Calculations on WTaSi [No. 63] with MACE-MPA-0 (machine-learned potential) (remark: doubtful: it relaxed to a cell whose proportions differ from the given one's by over 8%) yield a formation enthalpy of 0.0 eV/atom. Calculations on cubic ZrO2 [No. 225] with AM05 yield a theoretical direct band gap of 3.795 eV. In the lab, ZrO2 (monoclinic, P21/c) shows a smallest direct gap of 5.3 eV (electron energy loss spectroscopy). Calculations on BSb [No. 187] with rev-vdW-DF2 yield a cell volume per atom of 23 Å^3/atom. Calculations on MgIr6Ga6 [No. 191] with MACE-MPA-0 (machine-learned potential) yield a frequency of the lowest Γ-point optical mode (negative values denote imaginary frequencies) of -79.18 1/cm. With PBE+D3(BJ), we obtain for PtZrS4 [P-3m1] a formation enthalpy of -1.1 eV/atom. Calculations on MgSn5O6 [No. 6] (under 7.5 GPa pressure) with HSE06@PBE yield a theoretical bandgap of 0.8 eV. Calculations on TiTaSiGe [No. 25] (+1.6% (010) biaxial strain) with PBEsol yield a cell volume per atom of 16 Å^3/atom. With PBE, we obtain for Ti2SeS [Imm2] (-1.5% biaxial strain in the (100) plane) a cell volume per atom of 16 Å^3/atom. Calculations on Ag2PdO2 [No. 71] (+0.75% shear deformation between [010] and [001]) with PBEsol yield a mean nearest-neighbour distance of 2.126 Å, a distance from silver to the closest atom in its first coordination shell of 2.249 Å and a longest Ag–X distance (X = first-shell neighbor) of 2.251 Å. Calculations on Fe3Pt2 [No. 139] with PBEsol yield a formation enthalpy of -0.1 eV/atom. Calculations on ordered Ga0.5Al0.5N [No. 156] (-1% (0001) biaxial strain) with GW (G0W0@PBEsol) yield a theoretical direct band gap of 4.356 eV. Calculations on LiAgAu2I8 [P-1] with HSE06@PBE (remark: doubtful: the step to a band edge, which was taken from another method's bands, may not hold here) yield a theoretical direct band gap of 1.034 eV. With PBEsol, we obtain for ordered Mg0.5Zn0.5Te [No. 156] (+4.5% (11-20) biaxial strain) (remark: doubtful) an orientationally averaged electronic relative permittivity ε_r,∞ of 7.457 and a long-wavelength index of refraction (isotropic average) of 2.731. With r²SCAN, we obtain for orthorhombic ZnSiN2 [No. 33] (under 5 GPa pressure) an orientationally averaged effective hole mass (harmonic average) of 1.177 m_e. Calculations on orthorhombic GeS [Pnma] with r²SCAN (remark: doubtful: it includes the strain energy of another functional's geometry) yield a formation enthalpy of -0.3 eV/atom. Experimentally, it has a formation enthalpy of -69 kJ/mol (orthorhombic). With PBE, we obtain for Ca2PbO4 [Pbam] an orientationally averaged effective hole mass (harmonic average) of 1.891 m_e. With PBEsol, we obtain for InS [No. 62] an energy per atom referenced to the Pnnm structure of 91.84 meV atom⁻¹. With CHGNet 0.3.0 (machine-learned potential), we obtain for ordered Sn0.25Si0.75 [No. 11] (constrained to the GeSi3 lattice) a frequency of the lowest Γ-point optical mode (negative values denote imaginary frequencies) of -41.31 1/cm. Calculations on TaAl3 [I4/mmm] (on the lattice of VAl3) with PBE yield a C33 of 355.0 GPa, a C44 of 133.9 GPa, a Poisson's ratio (Voigt–Reuss–Hill average) of 0.209, a polycrystalline longitudinal elastic wave velocity v_l of 6.909 km/s, a polycrystalline shear wave velocity of 4.188 km/s and a Debye characteristic temperature from elastic data of 561.9 K. With LDA, we obtain for Ru2AsS [No. 25] a cell volume per atom of 15 Å^3/atom. Calculations on CuSnO2 [No. 99] with LDA (remark: doubtful) yield a density of states within about 0.2 eV of the Fermi energy of 0.425 states/eV per atom and a ⟨v_F⟩ of 3.343 10⁵ m/s. With PBE+rVV10L, we obtain for Ge3Si5 [P3m1] (-3% biaxial strain in the (0001) plane) a cell volume per atom of 20 Å^3/atom. Calculations on a sheet of WSe2 (-1.2% in-plane biaxial strain) with r²SCAN (remark: doubtful: the gap is so narrow that the bands may be crossed or inverted) yield a theoretical direct band gap of 0.418 eV. With PBE+U, we obtain for LaMn5Co2O12 [No. 12] a cell volume per atom of 11 Å^3/atom. With PET-OMat-S (machine-learned potential), we obtain for D022-TiGa3 (+1.6% (100) biaxial strain) a cell volume per atom of 16 Å^3/atom. In the lab, unstrained TiGa3 (I4/mmm) shows a volume of 15.67 Å³/atom (diffraction). With PET-OMat-S (machine-learned potential), we obtain for B2 CoGa a bulk modulus B of 171 GPa. Calculations on HfNb3O8 [No. 71] with MACE-MPA-0 (machine-learned potential) yield a cell volume per atom of 12 Å^3/atom. With PBEsol+D3(BJ), we obtain for LiAg3O2 [No. 224] a density of states within about 0.4 eV of the Fermi energy of 0.542 states/eV per atom. Calculations on Ca3P4 [No. 43] with PET-OMAD-S+D3(BJ) (machine-learned potential) (remark: without LO-TO splitting) yield a highest Γ-point phonon frequency of 443 1/cm. Calculations on MoReTe4 [No. 187] with TPSS yield a density of states within about 0.2 eV of the Fermi energy of 0.503 states/eV per atom, a spin polarisation of the electronic states near the Fermi level of 38.79 % and a max. atomic spin moment m_s of 0.673 Bohr magnetons. With MEAM (force field), we obtain for MnFeCo2Ni4 [Pmm2] (+1% biaxial strain in the (010) plane) a cell volume per atom of 11 Å^3/atom. Calculations on ordered SrZrSe1.5Te1.5 [No. 38] with LDA yield a cell volume per atom of 29 Å^3/atom.